Calculated properties

We ran HSE06@PBE on Ge2BiTaO6 in Amm2 and found that its calculated VBM–CBM gap is 3.12 eV.

When tetragonal HfO2 ((001) plane strained biaxially by +4.5%) is calculated with DFT (PBEsol), the atomic volume is 11.6 Å³/atom. When unstrained HfO2 (P21/c) is measured, the volume is 11.53 Å³/atom (diffraction).